Simulation summary

sodium iron arsenide (P4/nmm, no. 129); WC; D(E) averaged from about 0.2 eV below to about 0.2 eV above E_F 0.535 states/eV per atom
HgSbAsO6 (P312, no. 149); WC; CBM effective mass 0.17 m₀
TaSiC2 (R3m, no. 160); r2SCAN meta-GGA; D(E) averaged from about 0.2 eV below to about 0.2 eV above E_F 0.363 states/eV per atom; Fermi-surface average of v_F 3.774 10⁵ m/s
wurtzite magnesium telluride (10-10), film 16.0 angstroms in thickness; PET-OMAD-S (machine-learned potential); surface formation energy 0.31 J m⁻²
ordered W0.5Mo0.5SSe (P-6m2, no. 187); HSE06 hybrid DFT; calculated largest energy gap near the Fermi level 1.387 eV; calculated HOMO-LUMO energy gap ΔE_HL 1.387 eV; vs expt.: W0.5Mo0.5SSe (alloy, P63/mmc): optical gap = 1.74 eV (nanostructure, UV-Vis absorbance)
Pd3Ca2Ge (R-3m, no. 166); GGA-PBEsol; D(E) averaged from about 0.4 eV below to about 0.4 eV above E_F 0.365 states/eV per atom
Hf4Nb2CN5 (P-3m1), O substituting for N (site 3 of 3), 20% O; GGA-PBE; D(E) averaged from about 0.4 eV below to about 0.4 eV above E_F 0.295 states/eV per atom
TaW (Cmmm), (100) surface, 11.3 Å film; GGA-PBE; WF 4.02 eV
ordered In0.5Al0.5N (Pmc21, no. 26); DFT-LDA; calculated direct band gap 1.265 eV; vs expt.: In0.5Al0.5N (alloy, wurtzite, P63mc): optical gap = 2.56 eV (film, sputtered on sapphire, degenerate n-type 10^20-10^21 cm-3, Burstein-Moss shifted)
B2NP (P3m1, no. 156), neutral P-site vacancy, supercell of 36 atoms; DFT-LDA; net magnetic moment of the simulation cell (spin only) 1 Bohr magnetons; maximum spin magnetic moment on a single atom 0.402 Bohr magnetons
Bi6TeSe5 (P3m1, no. 156), neutral Se-site vacancy (site 2 of 5), supercell of 36 atoms; PBE+D3(BJ); average outward relaxation of the first-neighbor shell around the defect -0.249 angstrom; largest displacement of a host atom 0.250 angstrom
Si5C3Ge2 (Cm, no. 8), neutral antisite Ge on the Si sublattice (site 5 of 5), 30-atom supercell, elemental reference states; PET-OMAD-S (machine-learned potential); formation energy 0.55 eV
Mn3MgCaO8 (Cm, no. 8); revPBE (remark: doubtful: it includes the strain energy of another functional's geometry); E_f -1.99 eV atom⁻¹
PbTa3 (Pm-3n, no. 223); revTPSS (remark: doubtful); D(E) averaged from about 0.4 eV below to about 0.4 eV above E_F 0.874 states/eV per atom
FeB-type hafnium monosilicide (100), film 13.8 angstroms in thickness; RPBE; WF 2.16 eV
magnesium tin nitride (11-20) (R3m, no. 160), film 6.7 angstroms in thickness; GGA-PBE; VBM depth below vacuum 4.77 eV
Ga5P4As (Imm2), (100) surface, 7.9 Å film; HSE06@PBE; calculated direct band gap 1.910 eV; vs expt.: GaP0.8As0.2 (alloy, F-43m): smallest direct gap = 2.44 eV (polycrystal, 1e+17 carriers per cm³, 300 K, electroreflectance)
AlGa2N3 (I-4m2, no. 119); HSE06@PBE; calculated largest energy gap near the Fermi level 3.518 eV; calculated HOMO-LUMO energy gap ΔE_HL 3.518 eV; vs expt.: AlGa2N3 (alloy, P63mc): band gap = 4.09 eV (film, photoluminescence peak)
CrNi3 (P-6m2); MEAM (force field); lowest zone-centre optic mode frequency (negative when imaginary) 98.47 cm⁻¹
NiCoV2SiGe (I212121, no. 24); r2SCAN meta-GGA (remark: doubtful); D(E) averaged from about 0.4 eV below to about 0.4 eV above E_F 0.503 states/eV per atom; spin polarization ratio near the Fermi energy 81.08 %
ordered Na0.5Li0.5CuO2 (P-1, no. 2), neutral Cu-site vacancy (site 1 of 2), 24-atom supercell, elemental reference states; GGA-PBE; formation energy 4.58 eV
AuSr2C, film, in (001) orientation,, about 10 Å thick, with arsenic in place of the outermost gold; GGA-PBE; D(E) averaged from about 0.2 eV below to about 0.2 eV above E_F 0.938 states/eV per atom
NbCrSe4 (P2/m, no. 10), 2D slab, N = 2 layers; GGA-PBE; WF 5.27 eV
WVN2 (Imm2, no. 44); PET-OMat-S (machine-learned potential); E_f -0.82 eV atom⁻¹